Calculated properties

Formula & Space group & System & Method & Remark & Result & lab value \\
\hline
Al4P3As & R3m, rhombohedral & (11-20) slab, t_film = 3.9 Å & PBE+D3(BJ) & - & valence band maximum below the vacuum level 5.93 eV & - \\
SnSeS & Imma, orthorhombic & (110) slab, t_film = 13.5 Å & GGA-PBE & - & computed energy gap 0.48 eV & SnSeS (alloy, P-3m1): band gap = 1.59 eV (nanostructure, diffuse reflectance) \\
hcp Al & P63/mmc, hexagonal & (10-10) slab, t_film = 12.3 Å & PW91 & doubtful & electronic DOS in a window of about ±0.2 eV centered on the Fermi energy 0.426 states/eV per atom & - \\
Al4PAsSb2 & R3m, rhombohedral & - & HSE & - & computed largest gap near E_F 1.108 eV; computed energy of the lowest unoccupied state relative to the highest occupied state 1.108 eV & - \\
CaCu3Ti4O12 & Im-3 & Fe substituting for Ti, 12.5% Fe & GGA-PBE & - & a-axis lattice constant 7.420 Å; mean distance between the dopant and its 6 nearest neighbours 1.920 Å; ΔV_atom/V_atom -1.397 % & - \\
1T-FeCl2 & P-3m1, trigonal & free-standing 2D crystal, N = 4 layers & DFT-LDA & - & vacuum work function 5.35 eV & - \\
Hf4Ni7Ge6 & Im-3m, cubic & - & GGA-PBE & - & a-axis lattice constant 7.913 Å; ρ_calc 10.46 g/cm³; average distance from each atom to its closest neighbor 2.542 Å; average distance between Hf and its 12 nearest neighbours 2.821 Å & - \\
Co3NiSi4 & R3, rhombohedral & neutral nickel-site vacancy (VNi), simulation box of 32 atoms & GGA-PBE & - & electronic DOS in a window of about ±0.4 eV centered on the Fermi energy 0.349 states/eV per atom & - \\
MgAg2SnS4 & I-4, tetragonal & molybdenum-on-tin substitution (MoSn), sublattice concentration 1/4 & GGA-PBEsol & - & a-axis lattice constant 5.722 Å; lattice constant c 11.19 Å; mean distance between the dopant and its 4 nearest neighbours 2.290 Å; ΔV_atom/V_atom -1.305 % & - \\
Lu2InAl2As & Amm2, orthorhombic & (010) slab, t_film = 6.3 Å & PBE+D3 & - & electronic DOS in a window of about ±0.2 eV centered on the Fermi energy 0.500 states/eV per atom & - \\
Na3BSe3 & C2/c, monoclinic & - & GGA-PBEsol & - & V/N 23.1 Å³/atom & - \\
TaNbS2Se2 & C2/m & - & PBE+D3(BJ) & - & formation energy from the elements -0.97 eV/atom & - \\